Calculated properties

wurtzite ZnO (space group P63mc), neutral O interstitial, 36-atom cell
functional: DFT-PBE
maximum change in position of a host atom: 0.692 Å

GaBP2 (space group R3m, #160), neutral Cu_i center, +1% biaxial strain in the (0001) plane (cubic {111}), 28-atom supercell, referenced to the pure elements
functional: DFT-r2SCAN
remark: doubtful: it includes the strain energy of another functional's geometry
defect formation enthalpy ΔHf: 2.18 eV

In2Si2O7 (space group C2/m)
functional: HSE06@PBE
theoretical band-gap energy: 4.77 eV

Mo2C (space group Pbcn, #60), (010) face, thickness t = 12.0 Å
functional: DFT-PBE
electronic DOS in a window of about ±0.2 eV centered on the Fermi energy: 0.617 states/eV per atom

Zn2SSe (space group R3m), Sb substituting for Zn (next to 3 S and 1 Se), 1 in 14
functional: DFT-PBEsol
net spin magnetic moment per cell: 0.999 μB
max. atomic spin moment ms: 0.265 μB

SnSb2Se2Te2 (space group Cm, #8)
functional: rVV10
unit-cell parameter a: 7.455 Å
cell length b: 4.308 Å
unit-cell edge length c: 13.87 Å
mass density: 5.879 g cm⁻³
average nearest-neighbor distance ⟨dNN⟩: 2.965 Å
mean nearest-neighbour (NN) distance of tin for a coordination number of 3: 2.994 Å

PtS2 (space group P-3m1), sheet, 1 layer
functional: HSE03
theoretical smallest valence-to-conduction band gap at the same k-point: 2.670 eV

Pb2FeTaO6 (space group P4/mmm, #123)
functional: DFT-PBEsol
remark: not the ground state
electronic DOS in a window of about ±0.4 eV centered on the Fermi energy: 0.263 states/eV per atom
spin polarisation in the vicinity of the Fermi level: -42.24 %
max. atomic spin moment ms: 3.043 μB
experiment: Pb2FeTaO6 (alloy, R3m): ordered moment = 3.08 μB (for Fe, 10 K, neutron powder diffraction)

Sn3Si (space group P3m1)
functional: PET-OMAD-S (machine-learned potential)
E_f: 0.11 eV per atom

WMoSi4 (space group Cmmm), (100) surface, 11.2 Å film
functional: MACE-MPA-0 (machine-learned potential)
surface formation energy: 2.06 J/m²

ordered Si0.5Sn0.25Ge0.25 (space group P4/mmm, #123)
functional: DFT-PBEsol
atomic volume: 19.7 Å³ per atom

WMoGeSi3 (space group Amm2, #38), (010) face, thickness t = 6.8 Å
functional: PW91
remark: doubtful: it includes the strain energy of another functional's geometry
surface formation energy: 1.99 J/m²

ScAlO3 (space group R32, #155)
functional: DFT-PBE
unit-cell parameter a: 5.108 Å
unit-cell edge length c: 13.72 Å
mass density: 3.853 g cm⁻³
average nearest-neighbor distance ⟨dNN⟩: 1.975 Å
mean nearest-neighbour (NN) distance of scandium for a coordination number of 6: 2.121 Å
experiment: ScAlO3 (perovskite, Pnma): density = 4.28 g/cm³

Cu3VSe2S2 (space group Cmm2)
functional: DFT-PBEsol
atomic volume: 19.9 Å³ per atom

orthorhombic OsB2 (space group Pmmn, #59), (100) face, thickness t = 7.2 Å
functional: MS2
electronic DOS in a window of about ±0.2 eV centered on the Fermi energy: 0.314 states/eV per atom

ScIn2AlO6 (space group R3, #146)
functional: DFT-PBEsol
bulk elastic modulus: 181 GPa

SnZrS2Se2 (space group P3m1, #156), Nb_Sn center, 1 of 4 replaced
functional: DFT-HSE06
remark: doubtful
theoretical largest eigenvalue gap in the neighborhood of the Fermi level: 0.472 eV
net spin magnetic moment per cell: 0.000 μB
max. atomic spin moment ms: 0.000 μB

Co3Se4 (space group C2/m, #12), (001) face, thickness t = 5.3 Å
functional: DFT (LDA)
net spin moment: 0.05 μB/atom

GaScO3 (space group R-3, #148)
functional: DFT-PBEsol
mass density: 5.098 g cm⁻³
average nearest-neighbor distance ⟨dNN⟩: 1.968 Å
unit-cell parameter a: 5.157 Å
unit-cell edge length c: 13.80 Å
mean nearest-neighbour (NN) distance of scandium for a coordination number of 6: 2.113 Å

MoReS4 (space group Pmma), sheet, 1 layer
functional: DFT (LDA)
WF: 4.76 eV

Hf2TiSe6 (space group C2/m, #12)
functional: rev-vdW-DF2
electronic DOS in a window of about ±0.4 eV centered on the Fermi energy: 0.237 states/eV per atom

Te, (0001) film, about 12 Å thick, with Se for the outermost Te
functional: DFT-PBEsol
remark: doubtful
WF: 5.84 eV

C49 TiSi2, (001) face, thickness t = 7.1 Å
functional: DFT-PBE
remark: doubtful: it includes the strain energy of another functional's geometry
surface formation energy: 1.60 J/m²

NbReSi4 (space group P-1, #2)
functional: DFT (LDA)
theoretical band-gap energy: 0.00 eV